{"compound": "Cd4Te3Se", "space_group": "P-43m", "method": "DFT (PBEsol)", "directionally averaged lattice thermal conductivity κ_L at 300 K [W/(m·K)]": 4.511, "orientation-averaged phonon thermal conductivity at 300 K for isotopically pure material [W/(m·K)]": 4.560}
{"compound": "cubic BAs", "method": "PET-OMat-S (machine-learned potential)", "directionally averaged lattice thermal conductivity κ_L at 300 K [W/(m·K)]": 1022, "orientation-averaged phonon thermal conductivity at 300 K for isotopically pure material [W/(m·K)]": 1155, "observed": "thermal conductivity 1300 W/(m K) (cubic)"}
{"compound": "AsNO", "space_group": "Cc", "method": "PET-OMAD-S (machine-learned potential)", "directionally averaged lattice thermal conductivity κ_L at 300 K [W/(m·K)]": 25.35, "orientation-averaged phonon thermal conductivity at 300 K for isotopically pure material [W/(m·K)]": 25.36}
{"compound": "zinc-blende BeS", "space_group": "F-43m", "method": "DFT (PBEsol)", "directionally averaged lattice thermal conductivity κ_L at 300 K [W/(m·K)]": 182.0, "orientation-averaged phonon thermal conductivity at 300 K for isotopically pure material [W/(m·K)]": 201.3}
{"compound": "ZnTe", "space_group": "F-43m", "system": "+1% uniaxial strain along [111]", "method": "PET-OMat-S (machine-learned potential)", "directionally averaged lattice thermal conductivity κ_L at 300 K [W/(m·K)]": 12.98, "phonon thermal conductivity perpendicular to the c-axis at 300 K [W/(m·K)]": 12.95, "c-axis lattice thermal conductivity at 300 K [W/(m·K)]": 13.05, "orientation-averaged phonon thermal conductivity at 300 K for isotopically pure material [W/(m·K)]": 13.35, "observed": "unstrained ZnTe (F-43m): thermal conductivity 18 W/(m K) (300 K), thermal conductivity 0.18 W/(cm K) (300 K, lattice part); unstrained ZnTe (cubic, F-43m): thermal conductivity 0.18 W/(cm K), or 18 W/(m K) (300 K)"}
{"compound": "In2GaAlAs4", "space_group": "Amm2", "method": "PET-OMAD-S (machine-learned potential)", "directionally averaged lattice thermal conductivity κ_L at 300 K [W/(m·K)]": 14.18, "orientation-averaged phonon thermal conductivity at 300 K for isotopically pure material [W/(m·K)]": 14.23}
{"compound": "TiSi3C4", "space_group": "Amm2", "system": "+2% (001) biaxial strain", "method": "PET-OMat-S (machine-learned potential)", "directionally averaged lattice thermal conductivity κ_L at 300 K [W/(m·K)]": 93.27, "orientation-averaged phonon thermal conductivity at 300 K for isotopically pure material [W/(m·K)]": 101.3}
{"compound": "LiO", "space_group": "P-6m2", "system": "at 8 GPa", "method": "DFT (r2SCAN)", "remark": "doubtful", "directionally averaged lattice thermal conductivity κ_L at 300 K [W/(m·K)]": 13.51, "c-axis lattice thermal conductivity at 300 K [W/(m·K)]": 13.90, "orientation-averaged phonon thermal conductivity at 300 K for isotopically pure material [W/(m·K)]": 13.68}
{"compound": "w-BN", "space_group": "P63mc", "method": "DFT (r2SCAN)", "directionally averaged lattice thermal conductivity κ_L at 300 K [W/(m·K)]": 657.0, "phonon thermal conductivity perpendicular to the c-axis at 300 K [W/(m·K)]": 670.1, "c-axis lattice thermal conductivity at 300 K [W/(m·K)]": 630.6, "orientation-averaged phonon thermal conductivity at 300 K for isotopically pure material [W/(m·K)]": 1297, "observed": "BN (h-BN, P63/mmc): thermal conductivity 602 W/(m K) (in the basal plane, 298 K, trilayer, uncertainty 247); BN (hexagonal, P63/mmc): thermal conductivity 1.7 W/(m K) (polycrystal, along c, 298 K, pyrolytic BN, textured); BN (phase not stated): thermal conductivity 60 W/(m K) (ceramic, 298 to 373 K)"}
{"compound": "Li2PtO2", "space_group": "Immm", "method": "PET-OMat-S (machine-learned potential)", "directionally averaged lattice thermal conductivity κ_L at 300 K [W/(m·K)]": 11.59, "orientation-averaged phonon thermal conductivity at 300 K for isotopically pure material [W/(m·K)]": 11.67}
{"compound": "Ga3AsSb2", "space_group": "P3m1", "method": "PET-OMat-S (machine-learned potential)", "directionally averaged lattice thermal conductivity κ_L at 300 K [W/(m·K)]": 14.94, "phonon thermal conductivity perpendicular to the c-axis at 300 K [W/(m·K)]": 15.69, "c-axis lattice thermal conductivity at 300 K [W/(m·K)]": 13.43, "orientation-averaged phonon thermal conductivity at 300 K for isotopically pure material [W/(m·K)]": 15.18}
{"compound": "MgCdAs4", "space_group": "F222", "system": "superlattice period 1 + 1", "method": "PET-OMat-S (machine-learned potential)", "directionally averaged lattice thermal conductivity κ_L at 300 K [W/(m·K)]": 2.391, "orientation-averaged phonon thermal conductivity at 300 K for isotopically pure material [W/(m·K)]": 2.408}
{"compound": "Ta2O5", "space_group": "Cmmm", "system": "shear strain of +1.8% between the [100] and [010] directions", "method": "DFT (PBEsol)", "remark": "doubtful", "directionally averaged lattice thermal conductivity κ_L at 300 K [W/(m·K)]": 11.93, "orientation-averaged phonon thermal conductivity at 300 K for isotopically pure material [W/(m·K)]": 11.94, "observed": "Ta2O5 (phase not stated): thermal conductivity 0.2 W/(m K) (thin film coating, photothermal displacement)"}
{"compound": "Y2TaVO8", "space_group": "I-4m2", "method": "DFT (PBEsol)", "directionally averaged lattice thermal conductivity κ_L at 300 K [W/(m·K)]": 3.434, "phonon thermal conductivity perpendicular to the c-axis at 300 K [W/(m·K)]": 3.204, "c-axis lattice thermal conductivity at 300 K [W/(m·K)]": 3.895, "orientation-averaged phonon thermal conductivity at 300 K for isotopically pure material [W/(m·K)]": 3.436}
{"compound": "Ga3Al2N5", "space_group": "I-4m2", "system": "at a pressure of 4 GPa", "method": "PET-OMAD-S (machine-learned potential)", "directionally averaged lattice thermal conductivity κ_L at 300 K [W/(m·K)]": 99.27, "phonon thermal conductivity perpendicular to the c-axis at 300 K [W/(m·K)]": 118.7, "orientation-averaged phonon thermal conductivity at 300 K for isotopically pure material [W/(m·K)]": 107.4, "observed": "Al0.4Ga0.6N (alloy, P63mc): thermal conductivity 25 W/(m K) (300 K, 0.7 um thick HVPE film on sapphire, 3-omega)"}
{"compound": "Mg3CdTe4", "space_group": "P-43m", "system": "-1.5% [111] uniaxial strain", "method": "PET-MAD-S 1.6 (machine-learned potential)", "directionally averaged lattice thermal conductivity κ_L at 300 K [W/(m·K)]": 6.886, "phonon thermal conductivity perpendicular to the c-axis at 300 K [W/(m·K)]": 6.974, "c-axis lattice thermal conductivity at 300 K [W/(m·K)]": 6.710, "orientation-averaged phonon thermal conductivity at 300 K for isotopically pure material [W/(m·K)]": 7.077}
{"compound": "SrS", "space_group": "R3m", "method": "PET-MAD-S 1.6 (machine-learned potential)", "directionally averaged lattice thermal conductivity κ_L at 300 K [W/(m·K)]": 6.359, "phonon thermal conductivity perpendicular to the c-axis at 300 K [W/(m·K)]": 6.286, "c-axis lattice thermal conductivity at 300 K [W/(m·K)]": 6.504, "orientation-averaged phonon thermal conductivity at 300 K for isotopically pure material [W/(m·K)]": 6.396}
{"compound": "MgZnS2", "space_group": "I-42d", "method": "PET-OMAD-S (machine-learned potential)", "directionally averaged lattice thermal conductivity κ_L at 300 K [W/(m·K)]": 12.91, "phonon thermal conductivity perpendicular to the c-axis at 300 K [W/(m·K)]": 12.97, "c-axis lattice thermal conductivity at 300 K [W/(m·K)]": 12.80, "orientation-averaged phonon thermal conductivity at 300 K for isotopically pure material [W/(m·K)]": 13.27}
{"compound": "K2Zn2PAs", "space_group": "P-6m2", "method": "DFT (r2SCAN)", "remark": "doubtful: two programs disagree under PBEsol", "directionally averaged lattice thermal conductivity κ_L at 300 K [W/(m·K)]": 4.126, "phonon thermal conductivity perpendicular to the c-axis at 300 K [W/(m·K)]": 5.585, "orientation-averaged phonon thermal conductivity at 300 K for isotopically pure material [W/(m·K)]": 4.236}
{"compound": "In2GaAlO6", "space_group": "P-6m2", "system": "+1.6% (0001) biaxial strain", "method": "PET-OMAD-S (machine-learned potential)", "directionally averaged lattice thermal conductivity κ_L at 300 K [W/(m·K)]": 14.86, "phonon thermal conductivity perpendicular to the c-axis at 300 K [W/(m·K)]": 15.46, "c-axis lattice thermal conductivity at 300 K [W/(m·K)]": 13.66, "orientation-averaged phonon thermal conductivity at 300 K for isotopically pure material [W/(m·K)]": 14.90}
{"compound": "InGaAlAs3", "space_group": "C2221", "method": "DFT (PBEsol)", "remark": "doubtful", "directionally averaged lattice thermal conductivity κ_L at 300 K [W/(m·K)]": 15.09, "orientation-averaged phonon thermal conductivity at 300 K for isotopically pure material [W/(m·K)]": 15.14}
{"compound": "CaAgAsO4", "space_group": "Cmcm", "method": "DFT (PBEsol)", "remark": "doubtful", "directionally averaged lattice thermal conductivity κ_L at 300 K [W/(m·K)]": 2.689, "orientation-averaged phonon thermal conductivity at 300 K for isotopically pure material [W/(m·K)]": 2.695}
{"compound": "2H-GaCuO2", "space_group": "P63/mmc", "method": "DFT (r2SCAN)", "directionally averaged lattice thermal conductivity κ_L at 300 K [W/(m·K)]": 31.47, "phonon thermal conductivity perpendicular to the c-axis at 300 K [W/(m·K)]": 24.69, "c-axis lattice thermal conductivity at 300 K [W/(m·K)]": 45.02, "orientation-averaged phonon thermal conductivity at 300 K for isotopically pure material [W/(m·K)]": 32.01}
{"compound": "3C-SiC", "space_group": "F-43m", "method": "PET-OMAD-S (machine-learned potential)", "directionally averaged lattice thermal conductivity κ_L at 300 K [W/(m·K)]": 490.4, "orientation-averaged phonon thermal conductivity at 300 K for isotopically pure material [W/(m·K)]": 573.9, "observed": "thermal conductivity 4.9 W/(cm K) (β)"}